Simulation summary

MgZn3S2Se2 (R3m), neutral Se antisite on the S site (next to 1 Mg and 3 Zn), 32-atom cell, from the pure elements / HSE06 (remark: doubtful: it includes the strain energy of another functional's geometry) / formation energy E_f 0.16 eV
La2ScIr4Sb3 (C222), Pd replacing Ir (site 1 of 3), 1 in 12 / SevenNet-0 (machine-learned potential) / substitutional energy -0.54 eV
Ba4Se2IBr (P2/m), neutral I monovacancy, 32-atom cell, from the pure elements / r2SCAN / formation energy E_f 3.62 eV
Ru4RhAl5, film with its surfaces parallel to the (110) planes, about 9 Å thick ({310} on the underlying cubic axes) / HSE06 / WF 4.16 eV
Mn5Fe2Ni3 (Cmmm), (110) surface, 6.9 Å film / HSE06 (remark: doubtful: it includes the strain energy of another functional's geometry) / surface formation energy 2.12 J m⁻²
CrGe, film with its surfaces parallel to the (10-10) planes, about 12 Å thick, with Pb for the outermost Ge / PBEsol / D(E) averaged from about 0.2 eV below to about 0.2 eV above EF 0.828 states/eV per atom / degree of spin polarisation around EF 1.13 % / largest on-site spin moment 0.604 Bohr magnetons
GaAsO4 (C2221), (110) face, 15.0 Å film / PBEsol+D3(BJ) / conduction band minimum below the vacuum level 5.06 eV
Pd5AuIn4 (P4/mmm), neutral Au vacancy, 40-atom cell, from the pure elements / r2SCAN / formation energy E_f 0.98 eV
AuCu3 (Pmmm) / EAM (force field) / K0 198 GPa [experimental value: AuCu3 (Pm-3m): bulk modulus = 152 GPa]
WIr3Co2 (C2/m), (110) face, 7.6 Å film / HSE06 / magnetic moment per atom 0.82 μ_B/atom
Rb2MnHgCl6 (Fm-3m), (100) surface, 7.2 Å film / r2SCAN (remark: not the ground state; doubtful: the run may have ended in a false, metastable or unconverged electronic or spin state) / largest on-site spin moment 3.089 Bohr magnetons
Ba4Sn3O10 (I4/mmm), Ga replacing Sn (site 1 of 2), 1 in 6 / PBEsol (remark: doubtful: the moment doesn't fit the electron count, so bands are partly filled on this k-mesh) / net spin magnetic moment per cell 0.875 Bohr magnetons / largest on-site spin moment 0.115 Bohr magnetons
Sc3Ir2Ga3 (P31m), Hf replacing Sc, 1 in 9 / HSE06 / substitutional energy -0.03 eV
Sc3Pd2Cu (P4/mmm) / PBEsol / frequency of the lowest Γ-point optical mode (negative values denote imaginary frequencies) 84.05 cm-1
V3FeMn2Ge2N2 (Fmm2) / r2SCAN (remark: doubtful: it includes the strain energy of another functional's geometry) / E_form -0.46 eV per atom
AgZn7Ga4 (P-3m1), Li substituting for Ag, 1 in 4 / PBEsol / D(E) averaged from about 0.4 eV below to about 0.4 eV above EF 0.278 states/eV per atom
AuSnAs (P3m1), Al replacing Sn, 1 in 9 / PBEsol / D(E) averaged from about 0.4 eV below to about 0.4 eV above EF 0.494 states/eV per atom
Zr2Si (I4/mcm), vanadium replacing Zr, 1 in 16 / HSE06 (remark: doubtful: it includes the strain energy of another functional's geometry) / substitutional energy 1.26 eV
Ca2SnO4 (Pbam), (100) face, 14.3 Å film / LDA (remark: doubtful: it includes the strain energy of another functional's geometry) / surface formation energy 1.74 J m⁻²
HfZrS2Se2 (P21/m), neutral Zr-on-Hf antisite, 24-atom cell, from the pure elements / LDA (remark: doubtful: it includes the strain energy of another functional's geometry) / formation energy E_f -0.01 eV
AlSe (Cm) / vdW-DF2 / Hill shear modulus 14.63 GPa / E_VRH 37.01 GPa / Poisson's ratio (Hill) 0.265
SrO2 (Pnma) / SevenNet-0 (machine-learned potential) / E_form -1.88 eV per atom [experimental value: SrO2 (I4/mmm): formation enthalpy = -633.4 kJ/mol (298 K)]
Y3Rh2Ag (P4/mmm) / MACE-MPA-0 (machine-learned potential) / frequency of the lowest Γ-point optical mode (negative values denote imaginary frequencies) 57.23 cm-1
NaTlO2 (I41/amd) / HSE06 / calculated minimum vertical band gap 2.690 eV